At the SevenNet-0+D3(BJ) (machine-learned potential) level, trigonal Ca$_2$NH in No. 164 (on the lattice of Ca2NF) shows a bulk elastic modulus of 55 GPa.

According to r2SCAN, rock-salt BaS has a bulk elastic modulus of 45 GPa. In the lab, it shows a bulk modulus of 39.42 GPa (powder).

At the MACE-MPA-0 (machine-learned potential) level, tetragonal PbSiGe$_2$ in No. 115 (on the lattice of SnSiGe2) shows a bulk elastic modulus of 64 GPa.

According to r2SCAN, Bi4Se3 in R-3m has a bulk elastic modulus of 29 GPa.

At the Stillinger-Weber (force field) level, tetragonal Cd$_3$SeTe$_2$ in No. 119 shows a bulk elastic modulus of 46 GPa.

At the vdW-DF-cx level, TlNiSb2 in P-4m2 (on the lattice of TlAlSb2) shows a bulk elastic modulus of 17 GPa.

At the PBEsol level, LuN in Fm-3m shows a bulk elastic modulus of 196 GPa.

According to PET-OMat-S (machine-learned potential), orthorhombic PtHgPb in No. 74 has a bulk elastic modulus of 69 GPa.

At the PET-OMAD-S (machine-learned potential) level, Cd2Mg6S7Se in Cm shows a bulk elastic modulus of 55 GPa.

At the PET-OMAD-S (machine-learned potential) level, trigonal ScGa$_2$Al$_3$N$_6$ in No. 156 shows a bulk elastic modulus of 180 GPa.

According to optB88-vdW, fcc Ir in Fm-3m has a bulk elastic modulus of 352 GPa. In the lab, Ir (Fm-3m) shows a bulk modulus of 370 GPa (fcc).

At the PET-OMat-S (machine-learned potential) level, hexagonal Ta$_2$NbP$_3$ in No. 189 shows a bulk elastic modulus of 157 GPa.

At the PET-OMAD-S (machine-learned potential) level, orthorhombic Sc$_5$In$_2$N$_7$ in No. 71 shows a bulk elastic modulus of 193 GPa.

According to MACE-MPA-0 (machine-learned potential), NbIr6Ge6 in P6/mmm has a bulk elastic modulus of 235 GPa.

According to Stillinger-Weber (force field), monoclinic Zn$_6$SSe$_5$ in No. 8 has a bulk elastic modulus of 70 GPa.

According to MACE-MPA-0 (machine-learned potential), MgZr2P3Cl in P4/mmm has a bulk elastic modulus of 92 GPa.

According to SevenNet-0 (machine-learned potential), tetragonal Ca$_2$CoVO$_6$ in No. 123 has a bulk elastic modulus of 139 GPa.

At the PBEsol level, h-ScN shows a bulk elastic modulus of 170 GPa. Experiment gives ScN (Fm-3m) a bulk modulus of 221 GPa (powder, synchrotron XRD in a diamond anvil cell to 53.9 GPa).

At the GFN1-xTB (tight binding) level, tetragonal InGa$_6$ScN$_8$ in No. 111 shows a bulk elastic modulus of 101 GPa.

At the MACE-MPA-0 (machine-learned potential) level, orthorhombic ScBa$_2$TaO$_6$ in No. 38 shows a bulk elastic modulus of 125 GPa.

At the SevenNet-0 (machine-learned potential) level, trigonal FeCo$_4$Ni in No. 156 shows a bulk elastic modulus of 131 GPa.

According to LDA, rock-salt NaBr in No. 225 has a bulk elastic modulus of 27 GPa. Experiment gives it a bulk modulus of 19.9 GPa (298 K).

According to PBE, cubic CoSb$_2$ in No. 205 has a bulk elastic modulus of 97 GPa.

At the PET-OMat-S (machine-learned potential) level, trigonal BaCa$_2$As$_2$ in No. 164 shows a bulk elastic modulus of 35 GPa.